Computed values

- MnP-type nickel monosilicide, (001) slab, 5.5 Å thick film: PBE (remark: doubtful: it includes the strain energy of another functional's geometry) γ_surf 1.89 J/m^2
- zinc-blende indium(III) phosphide, (110) slab, 10.4 Å thick film: PBE E_vac − E_VBM 5.16 eV [experiment: ionisation energy 5.69 eV ((110) face, photothreshold)]
- Zr3CN2 [P-3m1, #164]: PBEsol C33 448.7 GPa, C44 193.6 GPa
- HfZr3N4 [Imm2], (100) surface, 7.9 Å film: r2SCAN average nearest-neighbor distance ⟨d_NN⟩ 2.165 angstrom, slab thickness between the outermost nuclei 6.264 angstrom, minimum atomic pair distance r_min 2.062 angstrom
- RuIr [P-6m2, #187]: PBE N(E) within ~0.2 eV of E_F 0.850 states/eV per atom, mean Fermi speed 5.680 10⁵ m/s
- tetragonal tungsten silicide [I4/mmm, #139]: optB88-vdW N(E) within ~0.4 eV of E_F 0.123 states/eV per atom
- Zn2SnGeN4 [Pc, #7]: PET-OMat-S (machine-learned potential) average volume per atom 12.8 Å³/atom
- ordered TaAs0.5P0.5 [Imm2, #44]: PBE lowest optical-branch frequency at the BZ center (negative for an imaginary mode) 126.2 cm^-1
- WSiC2 [P63mc]: MACE-MPA-0 (machine-learned potential) C44 68.94 GPa, Poisson's ratio (Hill) 0.284, polycrystalline longitudinal sound velocity 5.619 km s⁻¹, speed of sound (shear waves, polycrystal) 3.087 km s⁻¹, θ_D from the mean sound velocity 451.8 K
- ZrVP [Pnma, #62]: PBEsol formation energy -1.22 eV atom⁻¹
- boron nitride [Fmm2, #42], sheet, 2-layer slab: rev-vdW-DF2 E_vac − E_VBM 5.92 eV
- SbAsTa2O8 [Pnn2, #34]: PBE mass density 6.824 g/cc, average nearest-neighbor distance ⟨d_NN⟩ 1.916 angstrom, unit cell dimension a 5.577 angstrom, lattice constant b 11.90 angstrom, lattice constant c 5.036 angstrom, average distance from As to its 2 nearest neighbors 1.829 angstrom
- Hg5SSe2Te2 [R3m], (11-20) surface, 6.8 Å film: PBE E_vac − E_VBM 5.24 eV
- TiBe [Imma, #74]: PBE mass density 3.718 g/cc, average nearest-neighbor distance ⟨d_NN⟩ 2.332 angstrom, unit cell dimension a 2.880 angstrom, lattice constant b 4.119 angstrom, lattice constant c 8.566 angstrom, average distance from Be to its 12 nearest neighbors 2.611 angstrom
- Si2GeN4 [P1, #1], neutral V_N defect (site 9 of 16), 28-atom supercell: PBEsol calculated E_LUMO − E_HOMO 0.000 eV
- ordered W0.5Mo0.5C [P-3m1, #164]: PBEsol N(E) within ~0.2 eV of E_F 0.348 states/eV per atom, mean Fermi speed 3.778 10⁵ m/s
- La3AlO6 [Cmc21, #36]: RPBE (remark: doubtful) hole effective mass (harmonic mean over directions) 2.774 m0
- MgCu2-type SrAl2 [Fd-3m, #227], neutral V_Sr defect, 24-atom supercell, Al-rich conditions: PBEsol (remark: doubtful) formation energy E_f 1.32 eV
- elemental tin [P63/mmc, #194], (0001) slab, 7.7-Å-thick slab passivated with hydrogen: rVV10 (remark: doubtful: the gap is so narrow that the bands may be crossed or inverted) calculated E_g^dir 0.068 eV [experiment: bulk Sn (Fd-3m): band gap 0 eV (at an unstated temperature)]
- In2Ga2As3Sb [P3m1], neutral As-on-Ga antisite (next to 4 As), 32-atom cell: HSE06 (remark: doubtful: the step to a band edge, which was taken from another method's bands, may not hold here) calculated E_LUMO − E_HOMO 0.000 eV
- Ti2Ru3RhAl2 [P4/mmm, #123], Pd_Rh defect, 1/4 substitution: PBEsol unit cell dimension a 3.043 angstrom, lattice constant c 11.97 angstrom, ⟨d_NN⟩ (dopant site, 14-fold coordination) 2.845 angstrom, ΔV_atom/V_atom 0.401 %
- ordered Sn0.5Ge0.5O2 [P-421m, #113], (001) slab, 18.3 Å thick film: AM05 work function 5.64 eV
- Al3In2GaN6 [P1, #1]: PBE mass density 5.191 g/cc, average nearest-neighbor distance ⟨d_NN⟩ 1.956 angstrom, unit cell dimension a 5.289 angstrom, lattice constant b 5.686 angstrom, lattice constant c 5.696 angstrom, average distance from Ga to its 4 nearest neighbors 1.973 angstrom
- PbSn4Se5 [I4/mmm, #139], (110) slab, 9.0 Å thick film: PBEsol E_vac − E_VBM 4.08 eV
- alpha-calcium difluoride, (111) slab, 6.4 Å thick film: HSE06@PBE EA 1.26 eV
- ScZrTiTaO8 [I-4, #82]: PBEsol (remark: doubtful: it includes the strain energy of another functional's geometry) formation energy -3.25 eV atom⁻¹
- ordered Hf0.5Zr0.5O2 [Pc, #7]: PBE minimum atomic pair distance r_min 2.042 angstrom
- potassium hexafluorotitanate(IV) [P-3m1, #164], (10-10) slab, 4.9 Å thick film: PBEsol E_vac − E_VBM 7.23 eV
- Ba2CuO3 [Immm, #71]: PBEsol N(E) within ~0.2 eV of E_F 0.118 states/eV per atom
- B2Al3P4As [R3m, #160], Ge_P defect (site 2 of 4), 1/16 substitution: PBEsol (remark: doubtful: the moment doesn't fit the electron count, so bands are partly filled on this k-mesh) net spin magnetic moment per cell 0.555 μ_B, maximum atom-resolved spin moment 0.032 μ_B
- WMoN [I41md, #109], (110) slab, 4.5 Å thick film: PBE work function 3.82 eV
- W3Se5S, sheet: PBEsol average nearest-neighbor distance ⟨d_NN⟩ 2.468 angstrom, vertical height h between the lowest and highest atoms 3.398 angstrom, unit cell dimension a 5.629 angstrom, average distance from Se to its 3 nearest neighbors 2.526 angstrom, average distance from S to its 3 nearest neighbors 2.395 angstrom